First-principles data

AgLi₂S₃SeV (Cm) | r2SCAN meta-GGA (remark: doubtful: two programs disagree under PBEsol) | mean atomic volume: 26.5 A^3/atom
Li6Ac2AsP3 (Cm) | DFT (PBEsol) | mean atomic volume: 18.8 A^3/atom
Ag₂GeS₃ (Cc) | PET-OMAD-S (machine-learned potential) | mean atomic volume: 21.5 A^3/atom; vs experimental value: Ag2GeS3 (Cmc21): volume 22.06 Å³/atom (diffraction)
Au₂FePt₃ (C2/m) | DFT (PBEsol) | mean atomic volume: 15.2 A^3/atom
AsRhS (P2₁3) | r2SCAN meta-GGA | mean atomic volume: 16.3 A^3/atom
CdCl₂O₂Pb₂ (C2/m) | r2SCAN+rVV10 | mean atomic volume: 21.5 A^3/atom
Ag₂HgS₂Se₂Sn (P1) | HSE06 hybrid DFT | mean atomic volume: 26.6 A^3/atom
Al₇Fe₉In₅ (P1) | PET-OMat-S (machine-learned potential) | mean atomic volume: 15.4 A^3/atom